Computed values

Formula & Space group & Case & measured & Functional & Remark & Result \\
\hline
Al$_3$Ga$_2$InAs$_4$Sb$_2$ & Cm, No. 8 & - & - & GGA-PBEsol & without LO-TO splitting & ω$_{max}$(Γ) 352 cm-1 \\
In2AlP2As & P3m1 & +0.5% biaxial strain in the (0001) plane & - & GGA-PBEsol & - & strain-induced change in total energy 0.541 meV atom⁻¹; average of the two in-plane principal stresses (tension taken as positive) 0.710 GPa \\
tetragonal double perovskite GaSr$_2$SbO$_6$ & - & - & - & r²SCAN+rVV10 & - & theoretical min. direct gap 2.174 eV \\
TiGe & P63/mmc & - & - & PET-OMAD-S (machine-learned potential) & - & ΔH$_f$ -0.5 eV per atom \\
rock-salt GaP & Fm-3m & - & GaP (F-43m): highest zone-centre phonon = 364.2 cm⁻¹ (far-infrared ellipsometry) & GGA-PBEsol & without LO-TO splitting & ω$_{max}$(Γ) 161 cm-1 \\
magnesium titanium nitride MgTiN$_2$ & R$\bar{3}$m, No. 166 & +3% (0001) biaxial strain, out-of-plane dimension fixed & - & PET-OMAD-S (machine-learned potential) & - & strain-induced change in total energy 28.54 meV atom⁻¹; average of the two in-plane principal stresses (tension taken as positive) 14.74 GPa \\
Ge & P2$_1$/m, No. 11 & - & - & HSE & - & theoretical E$_g$ 0.4 eV \\
CaFe2SiP & I4mm & - & - & r²SCAN & - & V/N 15 Å³/atom \\
Al$_3$GaAs$_2$PSb & Pm, No. 6 & +1% (001) biaxial strain, out-of-plane dimension fixed & - & PET-OMAD-S (machine-learned potential) & - & lowest ω$_{opt}$(Γ) (< 0 if imaginary) 53.24 cm-1 \\
barium scandium tantalum oxide Ba$_2$ScTaO$_6$ & P4/mmm, No. 123 & - & - & SevenNet-0 (machine-learned potential) & - & lowest ω$_{opt}$(Γ) (< 0 if imaginary) 28.32 cm-1 \\
intermetallic Hf$_2$MoFe & Fm$\bar{3}$m, No. 225 & - & - & LDA & doubtful & mean Fermi speed 3.968 10⁵ m/s \\
potassium ruthenium selenide KRuSe$_2$ & R3m, No. 160 & - & - & GGA-PBEsol & - & V/N 22 Å³/atom \\
Y3ScO6 & R-3 & -1% uniaxial strain along [11-20] & - & r²SCAN & - & static ε$_r$ 13 \\
strontium barium oxide SrBaO$_4$ & C2/m, No. 12 & - & - & MACE-MPA-0 (machine-learned potential) & - & incompressibility 81 GPa \\
V5Ni & Cmmm & - & - & r²SCAN & - & electronic DOS in a window of about ±0.2 eV centered on the Fermi energy 1.179 states/eV per atom \\
hafnium zirconium oxide Hf$_3$ZrO$_8$ & P$\bar{4}$m2, No. 115 & biaxial ε$_∥$ = -2.25%, (100) plane & - & GGA-PBEsol & - & V/N 11 Å³/atom \\
hafnium zirconium niobium nitride HfZr$_2$NbN$_4$ & Pmm2, No. 25 & - & - & LDA & - & V/N 11 Å³/atom \\
Sc$_3$PS$_2$ & C2/m, No. 12 & - & - & r²SCAN & - & theoretical E$_g$ 0.0 eV \\
nickel silicide Ni$_2$Si$_3$ & P6$_3$/mmc, No. 194 & - & - & PET-OMat-S (machine-learned potential) & - & incompressibility 152 GPa \\
zirconium tantalum carbide ZrTa$_2$C & Cmmm, No. 65 & biaxial ε$_∥$ = +2%, (001) plane & - & LDA & - & V/N 16 Å³/atom \\
intermetallic TiPd$_2$ & I4/mmm, No. 139 & +3% uniaxial strain parallel to [100] & - & LAK & - & electronic DOS in a window of about ±0.2 eV centered on the Fermi energy 0.518 states/eV per atom; mean Fermi speed 3.640 10⁵ m/s; uniaxial stress σ (positive in tension) -0.308 GPa \\
Pd4GeSi & P4/mmm & - & - & MACE-MPA-0 (machine-learned potential) & without LO-TO splitting & ω$_{max}$(Γ) 318 cm-1 \\
Co8AgPd & C2/m & - & - & HSE & doubtful: the cell isn't fully relaxed & net spin moment 1.7 μB/atom \\
intermetallic TaAg$_2$In & P2/m, No. 10 & - & - & r²SCAN & - & theoretical E$_g$ 0.0 eV \\